| formula | space group | method | result | experiment |
|---|---|---|---|---|
| Ni₂Pd₅Pt₅Si₆ | Amm2 | DFT-PBE | formation enthalpy -0.68 eV atom⁻¹ | - |
| Cu2FeO4 | Fd-3m | DFT-r2SCAN | maximum atomic magnetic moment μ_max 3.45 Bohr magnetons; saturation magnetization 0.33 T; Fermi-level spin polarization magnitude 100 %; lowest energy among non-FM spin configurations, referenced to FM 107 meV per magnetic atom | - |
| K3Rh5Te10 | Cm | DFT-r2SCAN | magnetic moment 0.00 Bohr magnetons per atom | - |
| Cu₃S₂ | F-43m | DFT-r2SCAN | theoretical density 5.34 g/cm^3; E_compound − E_competing phases 18 meV per atom; cohesive energy per atom 3.77 eV atom⁻¹; density of states at the Fermi level 0.70 per eV per atom | - |
| EuB₂O₃F₂ | P6₃cm | r2SCAN+rVV10 | theoretical density 5.55 g/cm^3; cohesive energy per atom 6.35 eV atom⁻¹ | - |
| H-LaBO3 | P21/m | the RPA on formation and cohesion (on PBEsol's orbitals) | RPA formation energy -3.26 eV atom⁻¹ | - |
| Mn₂SiO₄ (manganese(II) orthosilicate) | Fddd | r2SCAN+U | average volume per atom 11.3 Å³ per atom | Mn2SiO4 (Pnma): volume 11.61 Å³/atom (diffraction) |
| Rb2Mn4AuAs3 | P4/mmm | r2SCAN+rVV10 | formation enthalpy -0.49 eV atom⁻¹ | - |
| monoclinic silver monoxide | - | DFT-r2SCAN | magnetic moment 0.00 Bohr magnetons per atom | - |
| NaLi₃SiS₄ | Cc | r2SCANh | average volume per atom 19.6 Å³ per atom | - |
| KCuTe2 | I-4m2 | r2SCAN+rVV10 | theoretical density 5.24 g/cm^3; E_compound − E_competing phases 76 meV per atom; cohesive energy per atom 3.02 eV atom⁻¹; density of states at the Fermi level 0.22 per eV per atom | - |
| CsTl₄F₅ | Cmcm | DFT-r2SCAN | magnetic moment 0.00 Bohr magnetons per atom | - |
| TlCdO₂Cl | R-3m | rev-vdW-DF2 | formation enthalpy -0.92 eV atom⁻¹ | - |
| CoRh₂Pt₂ | I4/mmm | DFT-r2SCAN | theoretical density 15.64 g/cm^3; cohesive energy per atom 5.47 eV atom⁻¹; density of states at the Fermi level 1.204 per eV per atom | - |
| CrO2H | R-3m | r2SCAN+U | magnetic moment 0.00 Bohr magnetons per atom | - |
| Sr₈Cu₃In₄N₅ | Immm | DFT-PBE | formation enthalpy -0.49 eV atom⁻¹ | - |
| hexagonal yttrium orthoaluminate | - | DFT-PBE | average volume per atom 12.0 Å³ per atom | volume 12.34 Å³/atom (diffraction) |
| Cu₃Te₄Cl₃ | C222₁ | DFT-HSE06 | computed E_g (direct) 1.64 eV | - |
| NiWO₄ (nickel(II) tungstate) | I4₁/a | r2SCAN+U | theoretical density 7.50 g/cm^3 | - |
| Yb₂Zn₃Ge₃ | C2/m | DFT-r2SCAN | theoretical density 8.23 g/cm^3; E_compound − E_competing phases -33 meV per atom; cohesive energy per atom 3.05 eV atom⁻¹; density of states at the Fermi level 0.55 per eV per atom | - |
| K₂Sr₃Si₈ | R-3m | DFT-r2SCAN | average volume per atom 34.3 Å³ per atom | - |
| LiFe₂O₃ | P-1 | DFT-HSE06 | formation enthalpy -1.77 eV atom⁻¹ | - |
| Sm₅MgBi₃ | P6₃/mcm | DFT-PBEsol | Hubbard-I f-to-conduction-band excitation energy 5.4 eV | - |
| TiSn₂O₄ | P2₁/c | DFT-r2SCAN | magnetic moment 0.00 Bohr magnetons per atom | - |